DFT results

## AlY3N (Pm-3m, no. 221)
r²SCAN+rVV10 results
V/N: 22 Å³/atom

## chalcopyrite-type zinc silicon diphosphide
r²SCAN results
V/N: 19 Å³/atom

## Li3Cs3P2 (R-3m, no. 166)
GGA-PBEsol results
polycrystalline shear modulus in the Voigt-Reuss-Hill approximation: 5.75 GPa
aggregate Young's modulus Y (VRH): 15.50 GPa
stiffness matrix element C11: 27.56 GPa
stiffness matrix element C12: 9.97 GPa
stiffness matrix element C13: 12.67 GPa

## TaYN2O (Fmm2, no. 42), in the LaTaN2O lattice
HSE results
calculated minimum direct band gap: 2.933 eV
experimental value: unstrained TaYN2O (alloy, Pnma): band gap = 2.1 eV (diffuse reflectance)